monoclinic Hf2TiTe3H6 (space group Cm) | GGA-PBEsol | calculated electronic band gap 0.00 eV
Sn2Ge3SeTe4 (space group Imm2) | evGW0@r2SCAN (remark: doubtful: the gap is so narrow that the bands may be crossed or inverted) | calculated electronic band gap 0.05 eV
orthorhombic Sc2Co2MnCuGe4 (space group C222) | SCAN | calculated electronic band gap 0.00 eV
foordite SnNb2O6, -2.4% uniaxial strain along [100] | DD-RSH-CAM | calculated electronic band gap 2.80 eV [experiment: unstrained SnNb2O6 (C2/c): optical gap = 2.33 eV (roughly, with about 2.45 eV in most powders from a flux, at an unstated temperature, by diffuse reflectance)]